## orthorhombic Ruddlesden–Popper La<sub>4</sub>Ni<sub>3</sub>O<sub>10</sub> (Cmce, No. 64)
r²SCAN+U results
spin moment of Ni: 1.43 μB

## infinite-layer LaNiO<sub>2</sub>
HSE06+D3 results
spin moment of Ni: 1.09 μB

## NiCO<sub>3</sub> (R-3c, No. 167)
DFT (LDA) results
spin moment of Ni: 1.44 μB
lab value: ordered moment = 1.9 μB (for Ni, at 4.5 K, by neutron diffraction, on a powder)

## α-NiS (P6<sub>3</sub>/mmc, No. 194)
r²SCAN+D4 results
spin moment of Ni: 1.19 μB
lab value: ordered moment = 1.5 μB (B8 (NiAs type), for Ni, at 0 K)

## NiSO4·H2O (C2/c)
HSE06+D3 results
remark: D3 may have made this false
spin moment of Ni: 1.74 μB

## Ni<sub>3</sub>V<sub>2</sub>O<sub>8</sub> (Cmce, No. 64)
revPBE results
spin moment of Ni: 1.51 μB
lab value: ordered moment = 2.28 μB (single crystal, for Ni, 0.1 K, single-crystal neutron diffraction)

## CdCl2-type NiI<sub>2</sub> (R-3m, No. 166)
OFR2 results
spin moment of Ni: 1.32 μB
lab value: ordered moment = 1.6 μB (for Ni, 4.2 K, neutron diffraction)

## CaCu5-type LaNi<sub>5</sub>
revPBE results
spin moment of Ni: 0.39 μB

## Nd<sub>3</sub>Ni<sub>13</sub>B<sub>2</sub> (P6/mmm, No. 191)
r²SCAN+D3 results
remark: 4f moments left out
spin moment of Ni: 0.48 μB

## Yb2Ni12P7 (P-6)
r²SCAN+rVV10 results
spin moment of Ni: 0.00 μB

## Ni2Mo3O8 (P63mc), on the r2SCAN+U structure
PBEsol with its own U and V results
spin moment of Ni: 1.71 μB
lab value: ordered moment = 1.47 μB (hexagonal, polar honeycomb M2Mo3O8 type, single crystal, for Ni, 2 K, single-crystal neutron diffraction)

## pyrite-type NiS<sub>2</sub>
LAK results
spin moment of Ni: 1.48 μB
lab value: ordered moment = 1.17 μB (for Ni)